Calculations on AlGa2InS6 in R3, No. 146 with DFT-LDA yield a mean electron mass of 0.10 electron masses.
With SevenNet-0 (machine-learned potential), we obtain for Sn2Cu5Pd in Pm, No. 6 (-0.5% uniaxial deformation along [100]) a volume of 14.8 Å³ per atom.
With DFT (PBEsol), we obtain for MnP-type PdSi (biaxially strained by +1.6% in the (010) plane) a lattice constant a of 5.640 Å, a lattice constant b of 3.367 Å, a lattice constant c of 6.181 Å, a density of 7.610 g/cm³, a mean distance to the nearest neighbour of 2.447 Å and a shortest distance from Pd to its first shell of neighbours of 2.447 Å. When PdSi (Pnma) is measured, a = 5.599, b = 3.381, c = 6.133 Å (diffraction, on the paper's own axes). When unstrained PdSi (Pnma) is measured, the density is 7.69 g/cm³.
With PET-OMat-S (machine-learned potential), we obtain for BAlP2 in R3m, No. 160 a volume of 16.2 Å³ per atom.